First-principles data

When tetragonal LaRu2Si2 (I4/mmm) is calculated with DFT (r2SCAN), the majority-minus-minority spin polarisation of the current is 0.0 %.

We ran rev-vdW-DF2 on monoclinic AlBrCl4 (P2/c) and found that its ρ is 2.65 g/cm3.

We ran r2SCAN+rVV10 on B20 PdAl and found that its atomic volume is 14 Å³/atom.

We ran DFT (r2SCAN) on LiMg2Tl (Fm-3m) and found that its atomic volume is 21 Å³/atom. In experiments on it, the volume is 19.97 Å³/atom (diffraction).

We ran DFT (r2SCAN) on orthorhombic NaCuThTeS2 (Cmcm) and found that its calculated band gap is 1.6 eV.

We ran DFT (r2SCAN) on tetragonal LiMoIr6 (P4/mmm) and found that its calculated band gap is 0.0 eV.

When trigonal Na2ZrF6 (P-31m) is calculated with DFT (r2SCAN), the atomic volume is 14 Å³/atom. When Na2ZrF6 (P21/c) is measured, the volume is 13.34 Å³/atom (diffraction).

We ran r2SCAN+rVV10 on KMgP (P4/nmm) and found that its dimensionless Fröhlich parameter α (electrons) is 0.86, its large electron polaron binding energy is 30.0 meV, its Fröhlich αh is 2.01, its Fröhlich polaron binding energy for holes is 70.2 meV, its mode-averaged longitudinal polar-optical phonon energy is 35 meV and its ε_static (polaron model input) is 10.0.

We ran DFT (r2SCAN) on rhombohedral NaLiSc2O4 (R-3m) and found that its atomic volume is 11 Å³/atom.

When NaBaOsH7 (C2221) is calculated with DFT (r2SCAN), the formation energy per atom is -0.5 eV/atom.

We ran vdW-DF3-opt2 on InOI (Pmmn) and found that its formation energy per atom is -1.1 eV/atom.

When trigonal BNTe (P321) is calculated with DFT (r2SCAN), the atomic volume is 20 Å³/atom.

When tetragonal Ti4Ag9Ga3 (P4/mmm) is calculated with r2SCAN+rVV10 (remark: the magnetic order is undecided), the net magnetization is 0.0 μB/atom.

When tetragonal PaIr2BeSi (I4mm) is calculated with DFT (r2SCAN), the site magnetic moment (max.) is 0.41 Bohr magnetons, the spontaneous magnetization is 0.08 T and the magnitude of the spin polarisation of the Fermi-level density of states is 16 %.

When tetragonal BaCu2O2 (I41/amd) is calculated with r2SCAN+rVV10 with independent particles and HSE06's gap, at 589 nm, the refractive-index anisotropy Δn at 589 nm (when below the direct energy gap) is 0.050 and the n at 589 nm (for ħω < direct Eg) is 2.39.

We ran DFT (r2SCAN) on tetragonal Sc2TcZn (P4/mmm) and found that its room-temperature resistivity is 29 uOhm cm.